Simulation summary

When GeSb₂Te₄ (GST124) (R-3m, No. 166) (+3% biaxial strain in the (0001) plane) is calculated with DFT (PBEsol), the atomic volume is 29.2 Å³ per atom.
When MnGe₄S₅ (I4, No. 79) is calculated with HISS (remark: not the ground state), the maximum spin magnetic moment on a single atom is 4.617 Bohr magnetons.
We ran DFT (PBEsol) on ScAgTeS (I2₁2₁2₁, No. 24) and found that its formation enthalpy is -0.83 eV/atom.
When Sc₄ZrFe₅ intermetallic (P4/mmm, No. 123) (at 4 GPa) is calculated with r²SCAN+rVV10 (remark: doubtful), the atomic volume is 16.1 Å³ per atom.
We ran PET-OMat-S+D3(BJ) (machine-learned potential) on C₂H₉N₄O₄P (Cc, No. 9) (at 2 GPa) and found that its atomic volume is 8.2 Å³ per atom. Experiment gives C2H9N4O4P (Cc) at ambient pressure a volume of 9.31 Å³/atom (293 K, diffraction).
We ran optB88-vdW on the hafnium tungsten oxide Hf₃WO₈ (P-4m2, No. 115) and found that its density of electronic states g(E) within roughly 0.4 eV on either side of the Fermi level is 0.322 states/eV per atom.
When MnPtNiAl intermetallic (F-43m, No. 216) (at 4 GPa) is calculated with DFT (LDA), the net spin moment is 0.99 μ_B/atom.
When BrF₅ (bromine pentafluoride) (Cmc2₁, No. 36) is calculated with DD-PBE0, the calculated band gap is 8.28 eV.
We ran TASK on the magnesium indium tin oxide MgIn₂SnO₆ (P-3m1, No. 164) and found that its hole effective mass (harmonic mean over directions) is 1.475 m₀ and its median photon energy hν for optical transitions is 9.614 eV.
We ran r²SCAN+rVV10 on C₁₈H₁₈Cl₂N₂O₂ (P-1, No. 2) (-3% biaxial strain in the (010) plane) and found that its effective mass of electrons is 3.35 m₀.
When MoCo₄Cu intermetallic (I422, No. 97) is calculated with BEEF-vdW, the density of electronic states g(E) within roughly 0.2 eV on either side of the Fermi level is 1.405 states/eV per atom, the degree of spin polarisation around EF is -44.57 % and the maximum spin magnetic moment on a single atom is 1.003 Bohr magnetons.
When Pb₂Sn₄STe₅ (P3m1, No. 156) (+3% uniaxial strain along [11-20], other dimensions held) is calculated with mBEEF, the strain energy per atom is 3.591 meV per atom and the uniaxial stress (tension positive) is 1.706 GPa.